Computed values

* YIrInGa₄ in P4/mmm: DFT-PBEsol average volume per atom 19 Å³/atom
* MoPt₈ in I4/mmm: DFT-PBEsol C33 392.4 GPa, C44 121.2 GPa, Hill-averaged Poisson ratio 0.349, isotropic aggregate VP 4.543 km/s, S-wave velocity of the polycrystalline material 2.186 km/s, Debye temperature derived from elastic moduli 296.7 K
* Ti₃AlC in Pm-3m: DFT-PBEsol density of electronic states g(E) within roughly 0.2 eV on either side of the Fermi level 0.580 states/eV per atom, G_Hill 109.2 GPa, isotropic Young's modulus in the Voigt–Reuss–Hill (VRH) scheme 268.0 GPa, C11 348.5 GPa, C12 71.20 GPa, C44 93.01 GPa [experiment: shear modulus 83.4 GPa (powder), Young's modulus 208.9 GPa (powder)]
* In2Se5 in I4/m: MACE-MPA-0 (machine-learned potential) C44 8.02 GPa, Hill-averaged Poisson ratio 0.156, isotropic aggregate VP 2.431 km/s, S-wave velocity of the polycrystalline material 1.552 km/s, Debye temperature derived from elastic moduli 162.4 K
* V₃N in P6₃22, cell parameters taken from W₃N: HSEsol minimum optical phonon frequency ω_min at the Γ point (imaginary modes negative) -111.2 cm⁻¹
* Mg₃IrAu₂ in P4/mmm: DFT-PBEsol intrinsic resistivity at 300 K 8 μΩ cm
* SrBi2O6 in P-31m, at 3 GPa: PBE0 calculated energy gap 3.6 eV [experiment: SrBi2O6 (PbSb2O6 type, P-31m) at ambient pressure: band gap 1.93 eV]
* Lu3FeSb in Pm-3m: optB88-vdW average volume per atom 25 Å³/atom
* Ca₃YAu₄Li₄ in Cm: DFT-PBEsol density of electronic states g(E) within roughly 0.4 eV on either side of the Fermi level 0.557 states/eV per atom, highest Gamma-point phonon wavenumber of the calculated cell 386.6 cm⁻¹, mixing enthalpy with respect to Imm2 CaAuLi and Imm2 YAuLi -2.255 meV per atom
* LiNa₃I₄ in I-42m: DFT (r2SCAN) average volume per atom 41 Å³/atom
* AuPbCl3 in Pm: mBJ calculated energy gap 3.8 eV
* Zn₂SSe in I-42d: hybrid DFT (HSE06) calculated minimum direct band gap 2.748 eV
* alpha-CdSO4 in Pmn21: DD-r2SCANH calculated minimum direct band gap 7.581 eV
* Co₂CuAl₅ in Pm: optB88-vdW (remark: doubtful: it includes the strain energy of another functional's geometry) E_f -0.3 eV per atom
* K₂MgZnSTe₂ in Cm: DFT (r2SCAN) (remark: without LO-TO splitting) highest Γ-point phonon frequency 392 cm⁻¹
* Pt₂AgGa₂ in P-3m1: SCAN (remark: doubtful: it includes the strain energy of another functional's geometry) E_f -0.5 eV per atom
* MgLu₂Zn in P4/mmm, cell parameters taken from MgLa₂Zn: MACE-MPA-0 (machine-learned potential) minimum optical phonon frequency ω_min at the Γ point (imaginary modes negative) 50.94 cm⁻¹
* YTa₂Ni₂ in I4/mmm: hybrid DFT (HSE06) density of electronic states g(E) within roughly 0.2 eV on either side of the Fermi level 1.053 states/eV per atom
* VSi in P2₁3, cell parameters taken from WSi: DFT-PBEsol intrinsic resistivity at 300 K 34 μΩ cm
* Al₅Ge in Cmmm: DFT (r2SCAN) intrinsic resistivity at 300 K 6 μΩ cm
* TaZr₂C₃ in P4/nmm: DFT (r2SCAN) density of electronic states g(E) within roughly 0.4 eV on either side of the Fermi level 0.222 states/eV per atom
* RuCuAl2 in R3m: optB86b-vdW (remark: doubtful) mean Fermi velocity ⟨vF⟩ 4.914 10⁵ m/s
* ZnHfSb in P4/nmm: DFT-PBEsol bulk elastic modulus 90 GPa
* Pb₅GeSe₆ in C2/m: DFT (r2SCAN) ⟨d⟩ from the Ge site to its 6 NNs 2.911 Å
* MgY2Rh2 in Immm: N12-SX calculated energy gap 0.0 eV
* Rb₂Na₂TiSe₄ in C222: PET-MAD-S 1.6+D3(BJ) (machine-learned potential) average volume per atom 32 Å³/atom
* HfAuGa in F-43m: PBEsol0 calculated minimum direct band gap 1.947 eV
* Ag₅Au in Pmmm: PET-OMat-S (machine-learned potential) highest Gamma-point phonon wavenumber of the calculated cell 153.0 cm⁻¹
* chalcopyrite AgAlSe₂: DFT (r2SCAN) zero-frequency electronic refractive index (directional average) 2.470 [experiment: refractive index 2.47 (chalcopyrite)]
* TaZrMo2P4 in Pmm2: r2SCAN+SOC average volume per atom 16 Å³/atom
* ZnIn4N4S in R3m, -2% biaxial strain in the (0001) plane: DFT (r2SCAN) average volume per atom 16 Å³/atom
* ScAlN2 in P-4m2, at 4 GPa: r2SCANh calculated energy gap 3.2 eV